Simulation summary

When famatinite-type In₀.₂₅Ga₀.₇₅N (temperature: 300) is calculated with Boltzmann equation in r²SCAN, the average lattice thermal conductivity at 300 K (r2SCAN) is 84.1 W m⁻¹ K⁻¹, the lattice thermal conductivity along the least conductive direction at 300 K (BTE, r2SCAN) is 81.84 W m⁻¹ K⁻¹, the κ_ph anisotropy ratio (max/min, 300 K, r2SCAN-BTE) is 1.04, the ⟨Γ/ω⟩ (phonon BTE, r2SCAN, 300 K) is 0.23 % and the off-diagonal fraction κ_OD/κ_L at 300 K (BTE, r2SCAN) is 0.17 %. In experiments on In0.25Ga0.75N (alloy, P63mc), the thermal conductivity is 2.8 W/(m K) (film, 608 nm, 295 K, time-domain thermoreflectance).
When the intermetallic Sc₂Ti₂MoIn (111) surface in P4/mmm is calculated with DFT-PBEsol, the electron work function is 4.0 eV.
When the Sr₈Sb₄SeS (100) surface in I-4 (alternative slab cut) is calculated with r²SCAN+rVV10, the surface energy per unit area is 0.8 J m-2.
When AuAlTe2 in I-42d (temperature: 600, bands: hse06, carriers: electrons, doping: 19) is calculated with strained cells' stresses (r²SCAN+rVV10), the longitudinal elastic modulus (AMSET input) is 86 GPa.
We ran Boltzmann equation in r²SCAN on Na₃HTe in Pnma and found that its off-diagonal fraction κ_OD/κ_L at 300 K (BTE, r2SCAN) is 26.00 %, its κ_ph anisotropy ratio (max/min, 300 K, r2SCAN-BTE) is 1.86, its lattice thermal conductivity along the least conductive direction at 300 K (BTE, r2SCAN) is 0.56 W m⁻¹ K⁻¹, its ⟨Γ/ω⟩ (phonon BTE, r2SCAN, 300 K) is 6.70 % and its orientation-averaged phonon thermal conductivity at 300 K from r²SCAN Boltzmann transport calculations is 0.74 W m⁻¹ K⁻¹.
When Ag₂GaAlTe₄ (silver gallium aluminum telluride) in I-42m is calculated with r²SCAN+rVV10, the volume per atom is 30 Å³ per atom.
When intermetallic CaNb₅In₄ in P4/mmm (spin-orbit: if heavy) is calculated with linear response in r²SCAN, the EPC constant λ is 0.74.
We ran r²SCAN+rVV10 on Cs₃In₅F₁₂ (cesium indium fluoride) in Im-3m and found that its volume per atom is 19 Å³ per atom.
We ran r²SCAN+U on Mg₇VO₈ (magnesium vanadium oxide) in Fm-3m and found that its largest site-resolved magnetic moment is 2.23 Bohr magnetons, its spontaneous magnetization is 0.00 T and its energy of the lowest non-ferromagnetic order relative to the ferromagnetic state is -3 meV per magnetic atom.
When 1T-TaS2 in P-3m1 is calculated with rev-vdW-DF2, the volume per atom is 19 Å³ per atom. When TaS2 (Fmm2) is measured, the volume is 35.06 Å³/atom (diffraction).
When the (013) surface of Lu3BiMo2O12 in P2 is calculated with r²SCAN+U, the surface energy per unit area is 0.8 J m-2.
When CaLa₂ZnTi₂O₉ in P2₁/c is calculated with DFT-HSE06, the calculated VBM–CBM gap is 4.6 eV.
We ran Boltzmann equation in the hybrid HSE06 on ZnBe2Te3 in P3m1 (temperature: 300) and found that its direction-averaged lattice thermal conductivity κ_lat at 300 K from the HSE06 phonon BTE is 22.46 W m⁻¹ K⁻¹, its HSE06 Boltzmann-transport lattice thermal conductivity κ_l along the poorest-conducting direction at 300 K is 16.98 W m⁻¹ K⁻¹, its ratio of largest to smallest principal lattice thermal conductivity at 300 K from the phonon Boltzmann equation at the HSE06 level is 1.48, its HSE06-BTE average phonon linewidth normalized by frequency at 300 K is 0.55 % and its relative coherence contribution to the lattice thermal conductivity at 300 K (BTE, HSE06) is 0.33 %.
When the (111) face of NF₃ (trifluoramine) in Pnma is calculated with r²SCAN+rVV10, the surface energy per unit area is 0.1 J m-2.
We ran r²SCAN+U on Cu₃O₂(BO₃) in P2₁/c and found that its shear modulus of elasticity is 46 GPa and its E is 115 GPa.
We ran HSE06 with spin-orbit coupling on Ge2SbAsSe2 in P3m1 and found that its calculated VBM–CBM gap is 0.0 eV.
When V2SiO4 in Fd-3m (temperature: 300) is calculated with r²SCAN+U (remark: without scattering by spins), the lattice thermal conductivity along the most conductive direction at 300 K (BTE, r2SCAN+U) is 35.58 W m⁻¹ K⁻¹, the r2SCAN+U BTE mean phonon thermal conductivity at 300 K neglecting phonon-isotope scattering is 35.64 W m⁻¹ K⁻¹, the lattice thermal conductivity along the a axis at 300 K from the Boltzmann transport equation with r2SCAN+U is 35.58 W m⁻¹ K⁻¹, the lattice contribution to the thermal conductivity along b at 300 K (Peierls–Boltzmann equation, r2SCAN with a Hubbard U correction) is 35.58 W m⁻¹ K⁻¹ and the c-axis lattice thermal conductivity at 300 K from the Boltzmann transport equation with r2SCAN+U is 35.58 W m⁻¹ K⁻¹.
When TiPtSi (titanium platinum silicide) in F-43m (temperature: 300, bands: hse06, carriers: holes, doping: 19) is calculated with AMSET without the carriers' screening of phonons (r²SCAN's bands fitted to HSE06's, with spin-orbit coupling), the intrinsic hole–polar-phonon scattering rate at 300 K is 18.9 per ps, the Seebeck coefficient calculated with AMSET at 300 K and a hole concentration of 10¹⁹ cm⁻³ is 416 uV/K and the AMSET peak σS² along the most favorable axis divided by σS² along the least favorable axis at equal p-type doping and 300 K is 1.0.
When ordered Ba₀.₅Ca₀.₅N₂ in C2/m is calculated with r²SCAN, from the Fermi surface, the mean free-carrier plasma frequency ω_pl is 0.59 eV.
When Cu2ZnSiTe4 in I-4 is calculated with DFT-r2SCAN, the enthalpy of formation is -0.2 eV atom⁻¹.
We ran Boltzmann equation in the hybrid HSE06 on CuIn2PSe2 in I-4m2 (temperature: 300) and found that its direction-averaged lattice thermal conductivity κ_lat at 300 K from the HSE06 phonon BTE is 7.92 W m⁻¹ K⁻¹, its HSE06 Boltzmann-transport lattice thermal conductivity κ_l along the poorest-conducting direction at 300 K is 6.21 W m⁻¹ K⁻¹, its ratio of largest to smallest principal lattice thermal conductivity at 300 K from the phonon Boltzmann equation at the HSE06 level is 1.41, its mean relative phonon linewidth at 300 K (HSE06) is 2.5 % and its relative coherence contribution to the lattice thermal conductivity at 300 K (BTE, HSE06) is 1.03 %.
When intermetallic Mg₆Nb₂Cd in P4/nmm (spin-restricted) is calculated with r²SCAN+rVV10, the crystallographic density D_x is 3.88 g/cc, the cohesive energy E_c is 2.81 eV atom⁻¹ and the Fermi-level density of states is 0.571 per eV per atom.
We ran r²SCAN+rVV10 on ordered ZnTe₀.₂₅S₀.₇₅ in I-42m and found that its volume per atom is 21 Å³ per atom.
When CeNiPb in F-43m (temperature: 300, mass of: Ni, mass: 75.0) is calculated with Boltzmann equation in r²SCAN, with Ni's mass set to 75, the relative coherence contribution to the lattice thermal conductivity at 300 K (BTE, r2SCAN, one element's mass changed) is 1.20 %, the Γ_4ph/Γ_total of heat-carrying phonons at 300 K (r2SCAN, BTE, mass of one element changed) is 12.6 %, the κ-weighted median phonon MFP at 300 K with mass substitution on one element (Boltzmann transport, r2SCAN meta-GGA) is 29.8 nm, the a-axis lattice thermal conductivity κ_lat at 300 K with mass substitution on one element (r2SCAN, phonon BTE) is 7.22 W m⁻¹ K⁻¹, the b-axis lattice thermal conductivity at 300 K (BTE, r2SCAN) with the atomic mass of one element changed is 7.22 W m⁻¹ K⁻¹ and the κ_L along c at 300 K (r2SCAN BTE, mass of one atomic species changed) is 7.22 W m⁻¹ K⁻¹.
We ran r²SCAN, from the Fermi surface on CuSe (cupric selenide) in P-3m1 and found that its mean free-carrier plasma frequency ω_pl is 3.45 eV.
When Mn₂O₃ (manganic oxide) in R-3 is calculated with r²SCAN+U, the volume per atom is 10 Å³ per atom. In experiments on Mn2O3 (Ia-3), the volume is 10.44 Å³/atom (diffraction).
When the (10-13) face of ScV₃B₈ (scandium vanadium boride) in P6/mmm is calculated with DFT-r2SCAN, the surface energy per unit area is 3.0 J m-2.
When SrO₂ (strontium dioxide) in Cmce (temperature: 600, bands: hse06, carriers: electrons, doping: 21) is calculated with AMSET (r²SCAN's bands fitted to HSE06's, with spin-orbit coupling), the electron mobility at 600 K (AMSET) is 1 cm²/Vs, the second-best-axis μ_n at 600 K computed with AMSET is 0.0 cm²/Vs, the polar optical phonon (POP) fraction of intrinsic electron scattering at 600 K is 91 %, the polar optical phonon scattering rate of electrons in the pure crystal at 600 K is 859.3 per ps, the carrier mobility at 600 K for n-type doping of 10²¹ cm⁻³ (AMSET) is 5 cm²/Vs and the elec. conductivity at 600 K for n_e = 10²¹ cm⁻³ (AMSET) is 878 S/cm.
We ran DFT-r2SCAN on Cs₄Pt₃S₅ (cesium platinum sulfide) in R-3 and found that its E_hull (compound itself excluded from the hull) is 35 meV per atom.
When MgTiSb2F12 in P3 is calculated with DD-r²SCANH with spin-orbit coupling, the excess of the smallest direct bandgap over the fundamental bandgap at the DD-r2SCANH level is 0.03 eV.
When MoHS in Pm is calculated with DFT-r2SCAN, the net magnetization is 0.0 Bohr magnetons per atom.
We ran anisotropic Eliashberg theory in r²SCAN on TiV₂C₃ (titanium vanadium carbide) in P-3m1 (spin-orbit: if heavy) and found that its T_c (anisotropic Eliashberg, r2SCAN, any SOC correction included) is 13.7 K.